First-principles data

## NaSbTe2 (space group R-3m, no. 166), uniaxial strain ∥ [0001]: +1.2%
DFT-LDA results
computed smallest direct gap: 1.023 eV
experiment: unstrained NaSbTe2 (alloy, Fm-3m): band gap 0.47 eV

## TiSn3S3Se5 (space group P3m1, no. 156), (0001) biaxial strain, ε = -0.5%
r2SCAN meta-GGA results
remark: doubtful: the k-points may have missed a band edge, or a crossing of bands
computed band gap: 0.48 eV